First-principles data

Ba3GeN (#12) by r2SCAN+rVV10 => shear modulus 8.1 GPa, Young's modulus 22.1 GPa, Poisson ratio 0.36, density 5.03 g/cm³, hydrostatic bulk modulus 23.8 GPa, universal anisotropy index 6.9
MgFe(CO3)2 (P-1) by r2SCAN+U => shear modulus 54.3 GPa, Young's modulus 142 GPa, Poisson ratio 0.30, density 3.49 g/cm³, hydrostatic bulk modulus 116 GPa, universal anisotropy index 0.99 [expt.: MgFe(CO3)2 (pistomesite, R-3c): density = 3.42 g/cm³ (single crystal)]
Cs3NpO4(OH)2·3H2O (C2/c) by r²SCAN => shear modulus 11.3 GPa, Young's modulus 29.6 GPa, Poisson ratio 0.31, density 4.50 g/cm³, hydrostatic bulk modulus 24.8 GPa, universal anisotropy index 0.56
KBe2(BO3)F2 (#155) by r²SCAN => shear modulus 40.7 GPa, Young's modulus 97.5 GPa, Poisson ratio 0.20, density 2.44 g/cm³, hydrostatic bulk modulus 27.8 GPa, universal anisotropy index 6.3 [expt.: density = 2.41 g/cm³ (single crystal), bulk modulus = 32 GPa (synchrotron powder XRD to 9.7 GPa)]
yttrium cobalt fluoride (YCoF5) (#15) by r2SCAN+U => shear modulus 35.0 GPa, Young's modulus 93.7 GPa, Poisson ratio 0.34, density 3.93 g/cm³, hydrostatic bulk modulus 95.3 GPa, universal anisotropy index 4.0
La4PdZn3 intermetallic (#123) by r²SCAN => shear modulus 20.0 GPa, Young's modulus 53.5 GPa, Poisson ratio 0.34, density 6.84 g/cm³, hydrostatic bulk modulus 54.3 GPa, universal anisotropy index 0.26
Mg14InSn intermetallic (#123) by r²SCAN => shear modulus 23.7 GPa, Young's modulus 59.9 GPa, Poisson ratio 0.27, density 2.65 g/cm³, hydrostatic bulk modulus 42.6 GPa, universal anisotropy index 0.11
barium platinum antimonide (Ba2PtSb2) (#12) by r2SCAN+rVV10 => shear modulus 23.1 GPa, Young's modulus 59.3 GPa, Poisson ratio 0.28, density 7.12 g/cm³, hydrostatic bulk modulus 45.3 GPa, universal anisotropy index 0.24
Hf2Ru3In (P4/mmm) by r²SCAN => shear modulus 98.9 GPa, Young's modulus 255 GPa, Poisson ratio 0.29, density 12.8 g/cm³, hydrostatic bulk modulus 199 GPa, universal anisotropy index 0.11
holmium iron germanide (HoFeGe2) (#11) by r²SCAN => shear modulus 41.5 GPa, Young's modulus 109 GPa, Poisson ratio 0.31, density 8.44 g/cm³, hydrostatic bulk modulus 94.2 GPa, universal anisotropy index 0.41
Mg4In2Sn3 intermetallic (#2) by r²SCAN => shear modulus 14.1 GPa, Young's modulus 38.5 GPa, Poisson ratio 0.37, density 5.31 g/cm³, hydrostatic bulk modulus 48.0 GPa, universal anisotropy index 0.41
barium strontium aluminum arsenide (BaSr2Al2As4) (#12) by r2SCAN+rVV10 => shear modulus 20.8 GPa, Young's modulus 51.9 GPa, Poisson ratio 0.25, density 4.22 g/cm³, hydrostatic bulk modulus 28.5 GPa, universal anisotropy index 2.2
HfNiCuAl intermetallic (#216) by r²SCAN => shear modulus 60.4 GPa, Young's modulus 161 GPa, Poisson ratio 0.33, density 9.60 g/cm³, hydrostatic bulk modulus 162 GPa, universal anisotropy index 0.51
Ti2PtCuGa2 intermetallic (#187) by r²SCAN => shear modulus 72.8 GPa, Young's modulus 188 GPa, Poisson ratio 0.29, density 9.12 g/cm³, hydrostatic bulk modulus 149 GPa, universal anisotropy index 0.27
SrCa2Mg2 intermetallic (#11) by r²SCAN => shear modulus 9.8 GPa, Young's modulus 25.6 GPa, Poisson ratio 0.30, density 2.00 g/cm³, hydrostatic bulk modulus 21.5 GPa, universal anisotropy index 4.2
hafnium copper arsenide (HfCuAs2) (#129) by r²SCAN => shear modulus 49.0 GPa, Young's modulus 130 GPa, Poisson ratio 0.32, density 9.75 g/cm³, hydrostatic bulk modulus 122 GPa, universal anisotropy index 0.09